r2SCAN+rVV10 run on tetragonal Ti2La2Ge2H3 (I4/mmm, #139) finished: net spin moment = 0.00 μ_B/atom
r2SCAN+rVV10 run on RbLiO (P4/nmm) finished: calculated band gap = 2.77 eV
r2SCAN+rVV10 run on PbZrSi2O8 (I-4) finished: volume = 10.2 Å^3/atom
r2SCAN meta-GGA run on Ta2B (I4/mcm), (101) surface finished: vacuum work function = 3.56 eV
r2SCAN+rVV10 run on monoclinic IrCoNa2S4 (C2/m, #12) finished: net spin moment = 0.00 μ_B/atom
Our DFT code (PBE) run on TiN on thirteen monolayers of aluminum nitride on GaN strained by −2.4%, with indium in atomic plane 3 of the channel (remark: planes in order from the GaN) finished: 2DEG density = 28.9 10¹²/cm², average potential barrier height = 1.91 eV, buckling height of the least buckled nitride plane = 0.61 Å, depth of the two-dimensional electron system (2DES) = 5.93 Å, sub-band splitting = 1.19 eV
r2SCAN meta-GGA run on monoclinic PbAg2O2 (C2/c, #15) finished: crystallographic density Dx = 8.54 g/cc, energy above the convex hull of competing phases = -11 meV/atom, E_coh = 3.48 eV per atom
VASP (PBE) run on wurtzite (2H) BN layer 20 µm thick with a dopant density of 3.7 × 10^15 cm^-3 (remark: an upper limit) finished: log10 of the tunneling current at the breakdown voltage = -20 A/cm²
VASP (PBE, one k-point) run on oxygen in 2-micron silicon with a doping level of 1.2E15/cm³ finished: VBM-referenced energy of the first level = 0.726 eV, depth of the last level below the conduction band edge = 0.429 eV, common logarithm of the dark current = -17.0 A/cm²
r2SCAN meta-GGA run on B2 RhGa (Pm-3m) finished: ΔEf = -0.73 eV per atom [measured: formation enthalpy -146 kJ/mol (give or take 0.024, by direct synthesis calorimetry)]
r2SCAN meta-GGA run on tetragonal SrRaO2 (P4/nmm, #129) finished: volume = 20.5 Å^3/atom
r2SCAN+rVV10 run on rhombohedral PbGeTe2 (R3m, #160), (10-11) slab finished: γ_surf = 0.41 J/m²